Hg2(CN2)Cl2 (P21/c): theory against experiment

Volume. Calculations give 20.38 Å³/atom with DFT-r2SCAN. In the lab it is 19.75 Å³/atom (diffraction).